Computed values

CsEuSiS4 [P212121], at 300 K by r²SCAN+rVV10 => lattice component of thermal conductivity (κ_l) 0.91 W/mK, phonon thermal conductivity of the isotopically pure crystal 0.92 W/mK, phonon thermal conductivity κ_ph in grains of size 100 nm 0.72 W/mK, phonon thermal diffusivity 0.68 mm²/s, C_V/V 1.35 MJ/(m³ K), heat-capacity-weighted anharmonic phonon linewidth as a percentage of frequency 2.3
half-Heusler SnPtTh by DFT-r2SCAN => elastic constant C11 198 GPa, elastic constant C12 76.9 GPa, elastic constant C44 38.0 GPa
MoGd₆O₁₂ [R3̄] by DFT-r2SCAN => rms atomic displacement of gadolinium per Cartesian direction at 0 K 0.031 Å, rms atomic displacement of molybdenum per Cartesian direction at 0 K 0.031 Å, rms atomic displacement of oxygen per Cartesian direction at 0 K 0.057 Å
calcium thiogallate [Fddd], evaluated at temperature T = 600 K by DFT-r2SCAN => lattice component of thermal conductivity (κ_l) 1.2 W/mK, phonon thermal conductivity of the isotopically pure crystal 1.2 W/mK, phonon thermal conductivity κ_ph in grains of size 100 nm 1.0 W/mK, phonon thermal diffusivity 0.68 mm²/s, C_V/V 1.82 MJ/(m³ K), heat-capacity-weighted anharmonic phonon linewidth as a percentage of frequency 4.7
α-arsenic telluride, evaluated at temperature T = 300 K by r²SCAN+rVV10 => median mean free path Λ of thermal energy carriers 10 nm, median group velocity v_g of the heat carriers 1.4 km/s, τ_median of heat-conducting phonons 7.9 ps
C15b Laves phase Ni₄MgCa by DFT-r2SCAN => mean phonon frequency ⟨ω⟩ for Ca atoms 216 cm⁻¹, mean phonon frequency ⟨ω⟩ for Mg atoms 218 cm⁻¹, mean phonon frequency ⟨ω⟩ for Ni atoms 173 cm⁻¹
AuCN [P6mm], at 300 K by r²SCAN+rVV10 => frequency at 50% cumulative lattice thermal conductivity for 100 nm grains 136 cm⁻¹, frequency at 90% cumulative lattice thermal conductivity for 100 nm grains 202 cm⁻¹
MnSn(PO4)2 [P21/m] by r²SCAN+U and HSE06 => static ε_r 7.1
CoHfF6 [R-3] by r²SCAN+U => formation energy from the elements -3.43 eV/atom
ordered Ba₀.₅Sr₀.₅Ga₂O₄ [Imm2] by DFT-r2SCAN => mean phonon frequency ⟨ω⟩ for Ba atoms 83 cm⁻¹, mean phonon frequency ⟨ω⟩ for Sr atoms 141 cm⁻¹, mean phonon frequency ⟨ω⟩ for Ga atoms 255 cm⁻¹, mean phonon frequency ⟨ω⟩ for O atoms 439 cm⁻¹
AlInO₃ [R3̄], electrons as charge carriers by r²SCAN+SOC => peak relaxation-time-normalized power factor at 300 K 2.3 ×10¹⁰ W/(m K² s), peak relaxation-time-normalized power factor at 600 K 6.3 ×10¹⁰ W/(m K² s), peak relaxation-time-normalized power factor at 900 K 11 ×10¹⁰ W/(m K² s)
LaAsO3 [P21/c], at 300 K by DFT-r2SCAN => frequency at 50% cumulative lattice thermal conductivity for 100 nm grains 60 cm⁻¹, frequency at 90% cumulative lattice thermal conductivity for 100 nm grains 199 cm⁻¹
ordered PbZr₀.₅Ti₀.₅O₃ [Cm] by DFT-r2SCAN => pressure shift rate of the highest-frequency vibrational mode 6.8 cm-1/GPa, Grüneisen parameter γ_i of the highest-wavenumber mode 1.06, bulk modulus 113 GPa; vs experiment: PbZr0.5Ti0.5O3 (alloy): bulk modulus = 76 GPa (ceramic, sample possibly porous)
CoCaTeO₆ [C2] by r²SCAN+U and HSE06 => wavenumber of the highest-lying longitudinal polar phonon 744 cm⁻¹
Ba2YbTaO6 [Fm-3m] by DFT-r2SCAN => atomic volume 14.8 Å³/atom; vs experiment: volume = 14.77 Å³/atom (diffraction)
K3Mo2O7Br [P63/mmc] by DFT-r2SCAN => electronic contribution to the dielectric constant 2.86, ionic dielectric constant 5.27, refractive index n 1.69, birefringence Δn 0.036, normal-incidence reflectivity from ε_∞ 0.066, electronic part of the polarisability (α_el) 22.3 Å³ per formula unit